First-principles data

Au3VTe4 (P-43m, #215) by r2SCAN → formation energy -0.2 eV per atom
Cu2As (Fm-3m, #225), at the lattice parameters of Rh2As by WC → electronic density of states near the Fermi level (within about 0.2 eV) 0.399 states/eV per atom, average band velocity magnitude at EF 7.849 10⁵ m/s
ordered ZnCl1.5Br0.5 (Pmm2, #25) by LDA → mean atomic volume 23 Å³/atom
Ti2TaMoC4 (P2/m, #10) by PET-OMat-S (machine-learned potential) → wavenumber of the lowest-lying optical phonon at the Brillouin zone centre (negative if imaginary) 113.2 cm⁻¹
tin(II) telluride (P63/mmc, #194) by HSE06 → mean atomic volume 33 Å³/atom [measured: SnTe (Fm-3m): volume 31.45 Å³/atom (diffraction)]
Ca4PBiBr2 (P2/m, #10) by PBEsol → mean atomic volume 29 Å³/atom
Mn2PtGe (P4/mmm), -1.2% uniaxial strain along [100] by SevenNet-0 (machine-learned potential) (remark: without LO-TO splitting) → highest phonon wavenumber at q = 0 (without LO–TO splitting) 191 cm⁻¹
Mg3Cu3S4Te2 (P3m1, #156), at a pressure of 2 GPa by LDA → electronic density of states near the Fermi level (within about 0.4 eV) 0.555 states/eV per atom
Mg2LaTaO6 (C2/m, #12) by PBEsol → wavenumber of the lowest-lying optical phonon at the Brillouin zone centre (negative if imaginary) -118.1 cm⁻¹, mean high-frequency relative permittivity 4.234, long-wavelength refractive index n∞ averaged over polarisation directions 2.058
Mg3Hg5S5Te3 (P3m1, #156) by r2SCAN → formation energy -0.6 eV per atom
Ga2SSeTe (Cm) by PET-OMat-S+D3(BJ) (machine-learned potential) → wavenumber of the lowest-lying optical phonon at the Brillouin zone centre (negative if imaginary) 39.94 cm⁻¹, isotropic average of the lattice thermal conductivity tensor at 300 K 4.979 W/mK, directionally averaged lattice thermal conductivity at 300 K without isotope scattering 5.111 W/mK
BaAg2SiS2Te2 (C2), +2.4% biaxial strain in the (001) plane, other dimensions held by PBEsol (remark: without LO-TO splitting) → highest phonon wavenumber at q = 0 (without LO–TO splitting) 507 cm⁻¹
beta-HgS (F-43m), -1% uniaxial strain along [001] by HSEsol → calculated bandgap 0.3 eV [measured: HgS (F-43m): optical gap 0.54 eV (film, absorption edge from transmission and reflection)]
CuBi3O6 (P2/m, #10) by MACE-MPA-0 (machine-learned potential) → isotropic shear modulus μ (Hill approximation) 27.66 GPa, E_Hill 74.59 GPa, Poisson's ratio νH in the Hill approximation 0.349, polycrystalline P-wave velocity 3.719 km/s, polycrystalline shear wave velocity 1.793 km/s, Debye temperature from elastic constants 242.3 K
thallium(I) nitrate (R3m, #160) by PBEsol (remark: doubtful) → cell length c 9.511 Å
PbSiC (Cm, #8) by HISS+SOC → calculated bandgap 0.0 eV